crystal  space group  system  theory  formation energy [eV/atom]  expt.
FeCrO3  R-3  -  PBE+U  -1.99  -
hexagonal LuRu3BeB  P-6m2, no. 187  -  r2SCAN  -0.33  -
tetragonal LaPdGe3  I4mm, no. 107  -  PBE  -0.69  -
monoclinic NaFe4S4  P2/m, no. 10  -  r2SCAN+rVV10  -0.62  -
monoclinic LiTcO4 (lithium pertechnetate)  P2/c, no. 13  non-spin-polarized  r2SCAN  -1.70  -
Ag2HgO2  P43212  -  r2SCAN+rVV10  -0.29  -
FeNiP  I-4m2  -  r2SCAN  -0.39  -
rhombohedral FeCr2S4 (iron chromium sulfide)  R-3m, no. 166  -  PBE  -0.57  FeCr2S4 (Fd-3m): formation enthalpy = -488.4 kJ/mol, or -0.7231 eV/atom (powder, 298.15 K, solid-state galvanic cell EMF)
natroxalate (sodium oxalate)  -  -  r2SCAN  -1.65  formation enthalpy = -1318 kJ/mol (298 K)
γ-zinc chloride  -  -  r2SCAN  -1.38  ZnCl2 (phase not stated): formation enthalpy = -415.89 kJ/mol (298 K)
monoclinic RbLiSi2O5  Cc, no. 9  -  r2SCAN  -2.76  -
Y3Al11  Immm  -  PBE  -0.34  -